| formula | symmetry | case | method | remark | result | measured |
|---|---|---|---|---|---|---|
| niobium hemicarbide | No. 164 | - | DFT (LDA) | doubtful: it includes the strain energy of another functional's geometry | formation energy from the elements -0.5 eV/atom | Nb2C (phase not stated): formation enthalpy -186.3 kJ/mol (298 K) |
| BiSb3Te6 | Cm | sheet, 2 layers | revPBE+D3(BJ) | - | conduction band minimum below the vacuum level 4.3 eV | - |
| hexagonal magnesium diboride | - | - | DFT-PBEsol | - | calculated bandgap 0.0 eV | band gap 0 eV (a metal, no gap) |
| PtSi4 | P4/nbm | (101) surface, 3.6 Å film | BLYP | - | E_vac − EF 3.9 eV | - |
| TiCo2Be | No. 225 | W_Ti, 25% W substitution | WC | doubtful | density of states N(E) averaged over approximately EF ± 0.4 eV 0.527 states/eV per atom | - |
| quaternary Heusler VFeCoAl (110) surface | No. 216 | 6.0 Å thick | DFT (r2SCAN) | doubtful: it includes the strain energy of another functional's geometry | surface energy 2.6 J/m2 | - |
| SnGe4Si (100) surface | No. 44 | 6.1 Å slab, dangling bonds saturated with H | DFT-PBEsol | - | calculated direct gap Eg,dir 1.118 eV | - |
| α-quartz SiO2 | P3221 | (0001) surface, 9.2 Å film | hybrid DFT (HSE06) | - | calculated direct gap Eg,dir 5.283 eV | bulk SiO2 (P42/mnm): optical gap 8.75 eV (single crystal, 290 K, optical absorption threshold) |
| Na3LiF4 | No. 221 | - | DFT-PBE | - | maximum zone-centre vibrational frequency of the computational cell 336.0 cm^-1 | - |
| LuRu2Si2 (100) surface | No. 139 | 4.2 Å thick | DFT-PBEsol | - | density of states N(E) averaged over approximately EF ± 0.2 eV 1.020 states/eV per atom | - |
| Hf3WAl2C2 | No. 156 | - | PET-OMat-S (machine-learned potential) | - | G_Hill 105.2 GPa; isotropic Young's modulus in the Voigt–Reuss–Hill (VRH) scheme 256.6 GPa; C11 284.4 GPa; C12 79.76 GPa; C13 90.96 GPa; C33 279.6 GPa | - |
| Mg5Zn3O8 | I4/mmm | - | HSE06@PBE | - | calculated bandgap 3.9 eV | - |
| InGaAl2S6 | No. 8 | - | DFT-PBE | doubtful | direction-averaged hole mass mh (harmonic mean) 1.123 m₀ | - |
| wurtzite magnesium monoxide (11-20) surface | No. 186 | 8.3 Å thick | DFT-PBE | - | VBM depth below vacuum 5.6 eV | MgO (Fm-3m): ionisation energy 6.7 eV (MIES) |
| HfTiSe4 | I41/amd | (110) surface, 6.2 Å film | DFT-PBEsol | - | VBM depth below vacuum 6.0 eV | - |
| 2H-WS2 | P63/mmc | sheet, 5 layers | rev-vdW-DF2 | - | ⟨dNN⟩ 2.416 Å; z_max − z_min of the atomic positions 28.01 Å; mean spacing of neighbouring layers 6.215 Å | - |
| TaWS4 | No. 8 | 2D sheet, number of layers: 3 | rev-vdW-DF2 | - | density of states N(E) averaged over approximately EF ± 0.2 eV 0.392 states/eV per atom | - |
| TiVO4 | No. 113 | - | DFT-PBEsol | - | density of states N(E) averaged over approximately EF ± 0.4 eV 0.395 states/eV per atom; spin polarization ratio near the Fermi energy 81.34 %; largest single-site spin moment (m_max) 0.925 μB | - |
| chromium sesquioxide | No. 167 | neutral Li_i, 40-atom supercell | DFT-PBEsol | doubtful | net magnetic moment of the simulation cell (spin only) 0.013 μB; largest single-site spin moment (m_max) 2.500 μB | - |
| GaBNSb (11-20) surface | No. 156 | 5.2 Å thick | DFT-PBE | - | density of states N(E) averaged over approximately EF ± 0.2 eV 0.141 states/eV per atom | - |
| rocksalt caesium chloride (110) surface | No. 225 | 12.5 Å thick | DFT-PBEsol | - | VBM depth below vacuum 5.5 eV | CsCl (Pm-3m): ionisation energy 7.71 eV (photoelectric threshold) |
| ScBSe3 (100) surface | No. 119 | 3.6 Å thick | DFT-PBEsol | - | VBM depth below vacuum 5.1 eV | - |
| FePdNi (010) surface | No. 44 | 5.3 Å thick | BLYP | doubtful: it includes the strain energy of another functional's geometry | surface energy 1.6 J/m2 | - |
| HfSi2N4 | No. 9 | O_N (site 1 of 4), sublattice concentration 1/16 | DFT-PBE | - | a-axis lattice constant 6.266 Å; cell length b 9.721 Å; c-axis length 5.703 Å; mean dopant-site bond length (CN = 2) 1.804 Å; ΔV/V (per-atom volumes) 0.516 % | - |
| BeCd3S2Se2 | No. 156 | neutral S_Se (next to 3 Be and 1 Cd), relative to the pure elements, supercell of 32 atoms | SevenNet-l3i5 (machine-learned potential) | - | formation enthalpy 0.1 eV | - |
| PtPdGeSi (100) surface | No. 31 | 7.2 Å thick | DFT (r2SCAN) | - | E_vac − EF 4.8 eV | - |
| TaVC | No. 164 | Zr_V, sublattice concentration 1/8 | DFT (r2SCAN) | - | density of states N(E) averaged over approximately EF ± 0.4 eV 0.437 states/eV per atom | - |
| alpha-anhydrous cadmium sulfate (100) surface | - | 6.5 Å thick | DFT (r2SCAN) | - | calculated direct gap Eg,dir 4.010 eV | - |
| IrPt2Ni5Si4 | No. 156 | - | MS2 | doubtful: it includes the strain energy of another functional's geometry | formation energy from the elements -0.3 eV/atom | - |
| CuAl3 | No. 123 | - | DFT-PBE | - | density of states N(E) averaged over approximately EF ± 0.4 eV 0.345 states/eV per atom | - |
| Ga4Al2P3Sb2As | No. 8 | - | DFT-PBE | - | direction-averaged hole mass mh (harmonic mean) 0.144 m₀; Ga4Al2P3As3–Ga4Al2P3Sb3 mixing energy (Cm endmembers as reference) 1.676 meV atom⁻¹ | - |
| hafnium zirconate (110) surface | No. 88 | 3.6 Å thick | DFT-PBEsol | - | surface energy 1.0 J/m2 | - |